Computed values

Formula, Space group, System, Method, Remark, Result, observed
VSn3S5Se3, Pm, -, rVV10, -, volume 23.9 Å³/atom, -
rhombohedral aluminum carbide, R-3m, -2% biaxial strain in the (10-10) plane, r2SCAN meta-GGA, -, lattice constant a 3.344 Å; lattice constant c 24.43 Å; density 3.079 g/cm³; mean distance to the nearest neighbour 1.935 Å; shortest distance from Al to its first shell of neighbours 1.885 Å; longest distance from Al to its first shell of neighbours 2.190 Å, "unstrained Al4C3 (D71, R-3m): a = 3.339, c = 24.996 Å, density = 2.95 g/cm³"
ordered Cd0.5Zn0.5Se0.25S0.75, C2, -, DFT-LDA, -, formation energy -0.75 eV/atom, -
HfSn3S3Se5, P3m1, -, rVV10, -, electron effective mass 0.48 m_e, -
cupric oxide (CuO), P42/mmc, -, DFT (PBEsol), without LO-TO splitting, highest zone-center phonon 540 cm-1, "CuO (monoclinic (tenorite), C2/c): highest zone-centre phonon = 625 cm⁻¹ (powder, 300 K, Raman spectroscopy)"
GePbCSn, P-4m2, -, HSE06 hybrid DFT, -, volume 22.9 Å³/atom, -
NaLaSn2O6, R3, -, RPA@r²SCAN, doubtful: it includes the strain energy of another functional's geometry, formation energy -2.37 eV/atom, -
tetrafluoroethylene (C2F4), P21/c, -, rVV10, -, lowest optical phonon at the zone centre (negative if imaginary) 53.83 cm⁻¹, -
GeSi11, P3m1, -, GFN1-xTB (tight binding), -, hole mass (harmonic mean over directions) 0.366 m_e, -
InGa4AlNSb5, Cm, -, PET-OMat-S (machine-learned potential), -, bulk modulus 48 GPa, -
TiSnTaSe6, P3m1, -1% biaxial strain in the (10-10) plane, vdW-DF-C09, -, density of states within about 0.2 eV of the Fermi level 0.337 states/eV per atom, -
Ta2W, I4/mmm, -, HSE06 hybrid DFT, -, density of states within about 0.2 eV of the Fermi level 0.753 states/eV per atom; mean Fermi velocity 6.214 10⁵ m/s, -